DFT results

[r2SCAN+rVV10] RaSiI6 (space group C2/c): average volume per atom = 37 A^3/atom
[DFT-PBE] ordered W0.75Mo0.25Al (space group P4mm): average volume per atom = 16 A^3/atom
[DFT-r2SCAN] UIrSn (space group P-62m): average volume per atom = 21 A^3/atom
[DFT-PBE] AgLa2CoO6 (space group P2_1/c): average volume per atom = 13 A^3/atom
[DFT-PBE] Na4HgBi2 (space group R-3m): average volume per atom = 37 A^3/atom
[DFT-r2SCAN] Rb2HgO2 (space group I4/mmm): average volume per atom = 24 A^3/atom; vs experimental value: volume = 24.39 Å³/atom (diffraction)
[DFT-r2SCAN] RhAsSe (space group P213): average volume per atom = 18 A^3/atom
[DFT-r2SCAN] Li8Tc6O25 (space group P1): average volume per atom = 12 A^3/atom
[DFT-r2SCAN] WFeP (space group Pnma): average volume per atom = 12 A^3/atom
[r2SCAN+U] NaLaCoO3 (space group P4/mmm): average volume per atom = 14 A^3/atom
[r2SCAN+U] Ni3TeO6 (space group P1): average volume per atom = 11 A^3/atom; vs experimental value: Ni3TeO6 (R3): volume = 10.34 Å³/atom (diffraction)
[r2SCAN+rVV10] RbInSn2Se6 (space group Cmcm): average volume per atom = 33 A^3/atom
[r2SCAN+rVV10] CdTcBr6 (space group P312): average volume per atom = 30 A^3/atom
[DFT-r2SCAN] PbB2O4 (lead metaborate) (space group Pbcn): average volume per atom = 13 A^3/atom
[DFT-r2SCAN] KRh3Bi2 (space group P6/mmm): average volume per atom = 22 A^3/atom
[r2SCAN+rVV10] defect chalcopyrite cadmium aluminum selenide: average volume per atom = 26 A^3/atom; vs experimental value: volume = 25.20 Å³/atom (diffraction)